At the HSEsol level, ZrRuCoAl (space group F-43m, cubic) (remark: doubtful) shows a calculated band gap of 0.63 eV.
At the LAK level, ScSbSe3 (space group P21/m) (-0.8% biaxial strain in the (001) plane) shows a calculated band gap of 0.90 eV.
According to HSE06, K5CuP2 (space group R-3m, rhombohedral) has a calculated band gap of 1.64 eV.
According to GGA-PBEsol, MnPt3 (space group P4/mmm, tetragonal) (+2.4% biaxial strain in the (001) plane, other dimensions held) has a calculated band gap of 0.00 eV.
According to r²SCAN, ZnSiO3 (space group Pmma, orthorhombic) has a calculated band gap of 3.29 eV.
At the rev-vdW-DF2 level, beta-GaSe (space group P63/mmc, hexagonal) (+2% uniaxial strain along [11-20]) shows a calculated band gap of 0.53 eV. Experimentally, unstrained GaSe (P63/mmc) has a band gap of 2.0 eV.
At the HSE06 level, RbAgC2 (space group P42/mmc) shows a calculated band gap of 3.80 eV.
At the HSE06 level, Ta5CN4 (space group R-3m, rhombohedral) shows a calculated band gap of 0.00 eV.